Simulation summary

crystal; symmetry; system; theory; result; measured
La2Ni3Ir (10-14) surface; No. 166; no spin; DFT (r2SCAN); specific surface energy 1.28 J/m^2; -
Sc4In2O9; No. 165; -; hybrid DFT (HSE06); theoretical minimum direct band gap 5.43 eV; -
Ta3GaC2 (0001) surface; No. 194; slab: large; DFT (r2SCAN); r2SCAN-calculated hydrogen adsorption energy ΔE_H -1.381 eV; -
Ti5NbRh6; No. 71; -; DFT (r2SCAN); volume 14.8 Å³/atom; -
α-MnTe2O5; -; -; r²SCAN+U; volume 15.7 Å³/atom; volume 15.85 Å³/atom (diffraction)
Pb5Bi2S8; Cmcm; (012) surface; DFT (r2SCAN); specific surface energy 0.31 J/m^2; -
Ag3Zn4F12; No. 204; -; r²SCAN+rVV10; formation energy from the elements -2.09 eV atom⁻¹; -
Sn3Te2Se; No. 164; -; r²SCAN+rVV10; bulk modulus B0 50 GPa; -
CdAlSbS; No. 29; -; DD-RSH-CAM with spin-orbit coupling; theoretical band gap 2.02 eV; -
Ce2InO2; I4/mmm; -; r²SCAN+rVV10; total magnetic moment per atom 0.00 μB per atom; -
CaTiO3 (calcium titanate); No. 148; -; r²SCAN+rVV10; volume 12.0 Å³/atom; CaTiO3 (Pnma): volume 11.17 Å³/atom (298 K, diffraction)
Mg32CrPt16Sn15; No. 42; -; DFT (r2SCAN); volume 19.4 Å³/atom; -
Nb3SnC2; P63/mmc; -; DFT (r2SCAN); "D_calc 8.18 g/cm^3; decomposition energy (negative if stable) 33 meV atom⁻¹; atomization energy per atom 6.81 eV atom⁻¹; density of states at the Fermi level 0.48 per eV per atom"; -
MgTe (magnesium telluride); No. 216; indium replacing magnesium; r²SCAN+rVV10, against HSE06's band edges; "donor ionisation energy (EC − ED) 1.01 eV; acceptor level position above Ev 2.41 eV; ionization energy of the deepest defect level, measured from the nearer band edge 1.01 eV"; -
CaLa2Sb2; No. 139; -; r²SCAN+rVV10; "D_calc 5.61 g/cm^3; decomposition energy (negative if stable) 35 meV atom⁻¹; atomization energy per atom 4.47 eV atom⁻¹; density of states at the Fermi level 0.43 per eV per atom"; -
CaFe2O4-type strontium yttrium oxide; -; -; an estimate of Ce³⁺'s light (PBEsol ΔSCF and a learned potential's force constants, scaled to measurement); est. Ce(III) 5d-to-4f transition energy in emission 2.34 eV; -